DFT results

Calculations on Pb3HgTe4 (P-43m) with SevenNet-l3i5 (machine-learned potential) (remark: without LO-TO splitting) yield a highest optical phonon frequency at Γ of 103 cm-1.
Calculations on Mn2FeCoP4 (I-4) with SevenNet-0 (machine-learned potential) (remark: doubtful: it relaxed to a cell whose proportions differ from the given one's by over 8%; without LO-TO splitting) yield a highest optical phonon frequency at Γ of 388 cm-1.
Calculations on NaGaSb (C2/m) with GGA-PBEsol (remark: without LO-TO splitting) yield a highest optical phonon frequency at Γ of 228 cm-1.
With GGA-PBEsol, we obtain for SrPb3Po4 (Pm-3m) (remark: without LO-TO splitting) a highest optical phonon frequency at Γ of 128 cm-1.
With GGA-PBEsol, we obtain for LaAgSb (P6_3/mmc) (remark: without LO-TO splitting) a highest optical phonon frequency at Γ of 156 cm-1.
With MACE-MPA-0 (machine-learned potential), we obtain for Ir2Si3 (P-4c2) (remark: without LO-TO splitting) a highest optical phonon frequency at Γ of 440 cm-1.
In the lab, CO2 (alpha-CO2 (cubic), Pa-3) shows a highest zone-centre phonon of 2344 cm⁻¹ (film, 65 K, infrared transmission spectroscopy). Calculations on CO2 (P4_2/mnm) (at 3 GPa) with HSE06+D3 (remark: without LO-TO splitting) yield a highest optical phonon frequency at Γ of 2440 cm-1.
Calculations on LaTaN2O (P4mm) with DFT-LDA (remark: without LO-TO splitting) yield a highest optical phonon frequency at Γ of 685 cm-1.
With GGA-PBEsol, we obtain for Mg5Ru4In (P4/mmm) (remark: without LO-TO splitting) a highest optical phonon frequency at Γ of 406 cm-1.
With BEEF-vdW, we obtain for Rb2UF6 (P-62m) (remark: without LO-TO splitting) a highest optical phonon frequency at Γ of 422 cm-1.
Calculations on PbSiO4 (F-43m) (on the lattice of SnSiO4) with r²SCAN (remark: without LO-TO splitting) yield a highest optical phonon frequency at Γ of 1187 cm-1.
With CHGNet 0.3.0 (machine-learned potential), we obtain for Sr2HfFeO6 (Fm-3m) (remark: without LO-TO splitting) a highest optical phonon frequency at Γ of 668 cm-1.
Calculations on Zr5In2Pb (I4/mmm) with PET-OMat-S (machine-learned potential) (remark: without LO-TO splitting) yield a highest optical phonon frequency at Γ of 188 cm-1.
With SevenNet-l3i5 (machine-learned potential), we obtain for Co2B (Pnma) (remark: doubtful: it relaxed to a cell whose proportions differ from the given one's by over 8%; without LO-TO splitting) a highest optical phonon frequency at Γ of 612 cm-1.
Calculations on Ba2Cd2AsSbF2 (P4mm) with GGA-PBEsol (remark: without LO-TO splitting) yield a highest optical phonon frequency at Γ of 238 cm-1.
With GGA-PBEsol, we obtain for V2CrCu (P4/mmm) (remark: without LO-TO splitting) a highest optical phonon frequency at Γ of 331 cm-1.
Calculations on SnPtS4 (Imma) with PET-OMat-S (machine-learned potential) (remark: without LO-TO splitting) yield a highest optical phonon frequency at Γ of 333 cm-1.
Calculations on Fe2PtNi3 (R-3m) with MACE-MPA-0 (machine-learned potential) (remark: without LO-TO splitting) yield a highest optical phonon frequency at Γ of 273 cm-1.
With PET-MAD-S 1.6 (machine-learned potential), we obtain for Cu5Sn4 (I4/mmm) (remark: without LO-TO splitting) a highest optical phonon frequency at Γ of 190 cm-1.
Calculations on C23H11F5O2S2 (P-1) (at 1 GPa) with rVV10 (remark: without LO-TO splitting) yield a highest optical phonon frequency at Γ of 3194 cm-1.
With r²SCAN, we obtain for YPt2Ge2 (P4/nmm) (at 3 GPa) (remark: doubtful: it relaxed to a cell whose proportions differ from the given one's by over 8%; without LO-TO splitting) a highest optical phonon frequency at Γ of 266 cm-1.
With PET-OMat-S (machine-learned potential), we obtain for CrFe (Pmma) (remark: without LO-TO splitting) a highest optical phonon frequency at Γ of 277 cm-1.
Calculations on Sc4In3Te (Cmmm) with PET-OMat-S (machine-learned potential) (remark: without LO-TO splitting) yield a highest optical phonon frequency at Γ of 216 cm-1.
With HSE, we obtain for PuS (Pm-3m) (remark: doubtful; without LO-TO splitting) a highest optical phonon frequency at Γ of 157 cm-1.
With MACE-MPA-0+D3(BJ) (machine-learned potential), we obtain for InGaAl4Bi4P2 (Cm) (remark: without LO-TO splitting) a highest optical phonon frequency at Γ of 394 cm-1.
Calculations on ScRuC2 (P4/nmm) with HSE (remark: without LO-TO splitting) yield a highest optical phonon frequency at Γ of 1239 cm-1.
Calculations on Ga2AlN2P (P3m1) with PET-OMat-S (machine-learned potential) (remark: without LO-TO splitting) yield a highest optical phonon frequency at Γ of 607 cm-1.
With GGA-PBEsol, we obtain for U2Ti (P6/mmm) (remark: without LO-TO splitting) a highest optical phonon frequency at Γ of 235 cm-1.
Calculations on CaCoCuSi2 (I-4m2) with HSE (remark: without LO-TO splitting) yield a highest optical phonon frequency at Γ of 370 cm-1.
Calculations on Cr4VSe8 (P-3m1) with SevenNet-l3i5 (machine-learned potential) (remark: without LO-TO splitting) yield a highest optical phonon frequency at Γ of 300 cm-1.
With PET-MAD-S 1.6 (machine-learned potential), we obtain for Pt3Ga2 (P-3m1) (remark: doubtful: this method may have relaxed the cell to another structure than the given one; without LO-TO splitting) a highest optical phonon frequency at Γ of 218 cm-1.
With MACE-MPA-0 (machine-learned potential), we obtain for HoNi3B2 (P6/mmm) (remark: not the ground state; without LO-TO splitting) a highest optical phonon frequency at Γ of 559 cm-1.